Computed values

| Compound | Symmetry | System | Theory | Result | observed |
|---|---|---|---|---|---|
| PbBrI | No. 166 | -1% biaxial strain in the (0001) plane | HSE06+D3 | lattice constant a 4.494 Å; lattice constant c 41.39 Å; density 5.697 g/cm³; mean distance to the nearest neighbour 3.139 Å; shortest distance from I to its first shell of neighbours 3.223 Å; longest distance from I to its first shell of neighbours 3.223 Å | - |
| MgSnPAs | No. 24 | - | r²SCAN | lattice constant a 5.949 Å; lattice constant b 6.022 Å; lattice constant c 11.71 Å; density 3.939 g/cm³; mean distance to the nearest neighbour 2.556 Å | - |
| In₃Al₃PAs₅ | No. 156 | - | r²SCAN | lattice constant a 4.129 Å; lattice constant c 20.42 Å; density 4.577 g/cm³; mean distance to the nearest neighbour 2.483 Å | - |
| CS2 | R-3c | at 2 GPa | r²SCAN+D3(BJ) | lattice constant a 11.31 Å; lattice constant c 14.24 Å; density 1.923 g/cm³; mean distance to the nearest neighbour 1.549 Å; shortest distance from S to its first shell of neighbours 1.547 Å; longest distance from S to its first shell of neighbours 1.549 Å | CS2 (Cmce) at ambient pressure: density 1.554 g/cm³ |
| ordered Mg₀.₇₅Zn₀.₂₅O | No. 139 | - | r²SCAN | lattice constant a 4.219 Å; lattice constant c 8.455 Å; density 4.465 g/cm³; mean distance to the nearest neighbour 2.098 Å | - |
| TiCr₃ | No. 71 | - | r²SCAN | lattice constant a 2.914 Å; lattice constant b 4.101 Å; lattice constant c 8.309 Å; density 6.819 g/cm³; mean distance to the nearest neighbour 2.472 Å | - |
| Sr₂PtAgN | No. 123 | - | r²SCAN | lattice constant a 5.408 Å; lattice constant c 3.855 Å; density 7.248 g/cm³; mean distance to the nearest neighbour 2.517 Å | - |
| La₆MoO₁₂ | No. 148 | at 6 GPa | r²SCAN | lattice constant a 10.15 Å; lattice constant c 9.795 Å; density 6.387 g/cm³; mean distance to the nearest neighbour 2.167 Å; shortest distance from Mo to its first shell of neighbours 1.935 Å; longest distance from Mo to its first shell of neighbours 1.935 Å | - |
| ordered Mg₀.₅Zn₀.₅O | No. 141 | at 5 GPa | r²SCAN | lattice constant a 4.192 Å; lattice constant c 8.437 Å; density 5.451 g/cm³; mean distance to the nearest neighbour 2.076 Å; shortest distance from Mg to its first shell of neighbours 2.069 Å; longest distance from Mg to its first shell of neighbours 2.096 Å | - |
| Cu₂CdPbS₂Te₂ | No. 42 | at 2 GPa | r²SCAN | lattice constant a 8.284 Å; lattice constant b 8.359 Å; lattice constant c 11.78 Å; density 6.239 g/cm³; mean distance to the nearest neighbour 2.434 Å | - |
| ordered NbSe₀.₇₅S₀.₂₅ | No. 187 | at 5 GPa | r²SCAN | lattice constant a 6.747 Å; lattice constant c 3.431 Å; density 7.865 g/cm³; mean distance to the nearest neighbour 2.533 Å; shortest distance from Se to its first shell of neighbours 2.616 Å; longest distance from Se to its first shell of neighbours 2.667 Å | - |
| TiSi4C5 | I-4 | - | r²SCAN | lattice constant a 6.996 Å; lattice constant c 4.445 Å; density 3.362 g/cm³; mean distance to the nearest neighbour 1.902 Å; shortest distance from C to its first shell of neighbours 1.886 Å; longest distance from C to its first shell of neighbours 2.030 Å | - |
| Rb₃K₃Hg₃Te₂Se | No. 44 | at 2 GPa | r²SCAN | lattice constant a 5.694 Å; lattice constant b 17.13 Å; lattice constant c 8.120 Å; density 5.492 g/cm³; mean distance to the nearest neighbour 3.415 Å; shortest distance from Rb to its first shell of neighbours 3.350 Å | - |
| NbPS | Immm | - | r²SCAN | lattice constant a 3.490 Å; lattice constant b 4.715 Å; lattice constant c 11.92 Å; density 5.281 g/cm³; mean distance to the nearest neighbour 2.476 Å | a = 3.438, b = 4.725, c = 11.88 Å (diffraction, on the paper's own axes), density 5.29 g/cm³ (powder) |
| ordered Hf₀.₅Zr₀.₅Cr₂ | No. 216 | - | r²SCAN | lattice constant a 7.082 Å; density 8.934 g/cm³; mean distance to the nearest neighbour 2.647 Å; mean distance from Cr to its 6 nearest neighbours 2.504 Å | - |
| Ca4SSe3 | Cmmm | - | r²SCAN | lattice constant a 8.311 Å; lattice constant b 11.75 Å; lattice constant c 4.154 Å; density 3.514 g/cm³; mean distance to the nearest neighbour 2.920 Å; shortest distance from Ca to its first shell of neighbours 2.902 Å | - |
| ordered TiTaSi₀.₂₅Ge₀.₇₅ | No. 38 | -2.4% biaxial strain in the (100) plane | PBEsol | lattice constant a 5.375 Å; lattice constant b 5.186 Å; lattice constant c 13.74 Å; density 10.07 g/cm³; mean distance to the nearest neighbour 2.544 Å; shortest distance from Ge to its first shell of neighbours 2.519 Å | - |
| In4NAs3 | Pmm2 | - | r²SCAN | lattice constant a 4.113 Å; lattice constant b 8.328 Å; lattice constant c 5.754 Å; density 5.881 g/cm³; mean distance to the nearest neighbour 2.411 Å; mean distance from As to its 4 nearest neighbours 2.623 Å | - |
| Ca₂TeH₂ | No. 139 | - | r²SCAN | lattice constant a 3.961 Å; lattice constant c 12.13 Å; density 3.662 g/cm³; mean distance to the nearest neighbour 2.527 Å | - |
| CoNi2Ga | P4/mmm | -3% uniaxial strain along [001] | r²SCAN | lattice constant a 3.655 Å; lattice constant c 3.374 Å; density 9.065 g/cm³; mean distance to the nearest neighbour 2.487 Å; shortest distance from Ni to its first shell of neighbours 2.487 Å; longest distance from Ni to its first shell of neighbours 2.584 Å | - |
| ordered In₀.₂Ga₀.₈P | No. 160 | -1% uniaxial strain along [0001] | r²SCAN | lattice constant a 3.924 Å; lattice constant c 47.67 Å; density 4.300 g/cm³; mean distance to the nearest neighbour 2.362 Å; shortest distance from Ga to its first shell of neighbours 2.335 Å; longest distance from Ga to its first shell of neighbours 2.386 Å | - |
| δ-NbNi₃ | - | - | r²SCAN | lattice constant a 4.215 Å; lattice constant b 5.065 Å; lattice constant c 4.511 Å; density 9.276 g/cm³; mean distance to the nearest neighbour 2.503 Å; shortest distance from Nb to its first shell of neighbours 2.537 Å | a = 4.25, b = 5.11, c = 4.54 Å (diffraction, on the paper's own axes) |
| Zr₂TiS₃Se₃ | No. 146 | - | r²SCAN+rVV10 | lattice constant a 6.328 Å; lattice constant c 17.96 Å; density 4.507 g/cm³; mean distance to the nearest neighbour 2.515 Å | - |
| NbPd₂Al | No. 123 | at 8 GPa | r²SCAN | lattice constant a 2.826 Å; lattice constant c 7.268 Å; density 9.520 g/cm³; mean distance to the nearest neighbour 2.620 Å; shortest distance from Al to its first shell of neighbours 2.552 Å; longest distance from Al to its first shell of neighbours 2.826 Å | - |